DFT results

crystal & symmetry & system & theory & remark & result & expt. \\
\hline
SnPbGe2 & Cc, No. 9 & - & SevenNet-0 (machine-learned potential) & - & polycrystalline shear wave velocity 1.256 km/s; θ_D from elastic constants 133.2 K & - \\
chalcopyrite MgSiP2 & - & -1.5% uniaxial strain along [110] & QSGW & - & computed band gap 2.3 eV & unstrained MgSiP2 (chalcopyrite, I-42d): band gap 2.34 eV (UV-vis-NIR transmittance) \\
Nb2Rh2InSb & I-42d & - & TPSSh & - & computed band gap 0.8 eV & - \\
ZrRuFeSi & F-43m & - & r2SCAN & - & K_0 225 GPa & - \\
CBr4N2S3 & Pna21, No. 33 & - & HISS & - & computed E_g (direct) 2.578 eV & - \\
RaMoF6 & R-3m, No. 166 & -1% biaxial strain in the (11-20) plane & r2SCAN+SOC & - & computed band gap 0.6 eV & - \\
NaF5 & I41/amd, No. 141 & - & G0W0+BSE & - & median ħω of optical transitions 1.836 eV & - \\
In4Al2Sb3As3 & P-4m2, No. 115 & -1.2% biaxial strain in the (001) plane & M08-HX & doubtful & k at 589 nm 0.000 & - \\
MnFeCo2Ni & Fmm2, No. 42 & -1.2% biaxial strain in the (001) plane & r2SCAN & - & net spin moment 1.8 μB/atom & - \\
Pd3S & Cmcm, No. 63 & +3% uniaxial strain along [100] & PBEsol & - & D(E) averaged from about 0.2 eV below to about 0.2 eV above E_F 0.420 states/eV per atom; strain energy per atom 4.451 meV/atom; stress along the uniaxial loading direction (positive for tension) 2.835 GPa & - \\
GeO2 & Ama2, No. 40 & - & HSE06+BSE & - & median ħω of optical transitions 9.370 eV & - \\
SnGe4Te5 & Cm & -2% uniaxial strain along [100] & PBEsol & - & volume per atom 27 A^3/atom & - \\
MgHg2ZnTe4 & P-4m2 & +1% uniaxial strain along [001] & PBEsol & - & effective mass of electrons 0.04 m_e & - \\
LuNiZn4 & F-43m, No. 216 & - & HSE06 & - & volume per atom 16 A^3/atom & - \\
LaMn2GeSi & I4mm, No. 107 & - & PET-OMat-S (machine-learned potential) & - & lowest optical-branch frequency at the BZ center (negative for an imaginary mode) 137.2 cm-1 & - \\
La3Cd2Sn2 & Immm & - & MACE-MPA-0 (machine-learned potential) & without LO-TO splitting & highest phonon wavenumber at q = 0 (without LO–TO splitting) 166 cm-1 & - \\
HfNbO4 & C2/m, No. 12 & - & PBEsol+DMFT & - & maximum dynamically screened moment of a d shell in the paramagnetic state 0.156 μ_B; largest instantaneous d-shell magnetic moment 1.438 μ_B; quasiparticle mass enhancement 1.146 & - \\
NiAg2CuO4 & P2/m, No. 10 & +0.5% biaxial strain in the (001) plane & r2SCAN & - & maximum first-shell Ag–neighbour separation r_max 2.085 angstrom; perpendicular strain ε_⊥ along the (001) normal -0.245 % & - \\
In2Se5 & Cc & -3% uniaxial strain along [100], other dimensions held & r2SCANh & - & computed band gap 2.0 eV & - \\
CuBeSe2 & I-42d, No. 122 & +0.5% uniaxial strain along [110] & WC & - & D(E) averaged from about 0.2 eV below to about 0.2 eV above E_F 0.675 states/eV per atom & - \\
BaSe & P63/mmc & - & r2SCAN & - & Hill shear modulus 20.13 GPa; aggregate Young's modulus Y (VRH) 51.19 GPa; elastic constant C11 57.68 GPa; elastic constant C12 27.59 GPa; elastic constant C13 20.07 GPa & - \\
PbSnS2 & Amm2, No. 38 & -1% biaxial strain in the (001) plane & rSCAN & - & effective mass of electrons 0.22 m_e & - \\
SiO2 & Fd-3m, No. 227 & - & HSEsol & - & computed E_g (direct) 7.230 eV & SiO2 (P42/mnm): optical gap 8.75 eV (single crystal, 290 K, optical absorption threshold) \\
Al4Se4TeS & Pmm2 & - & PBEsol & - & effective mass of electrons 0.31 m_e & - \\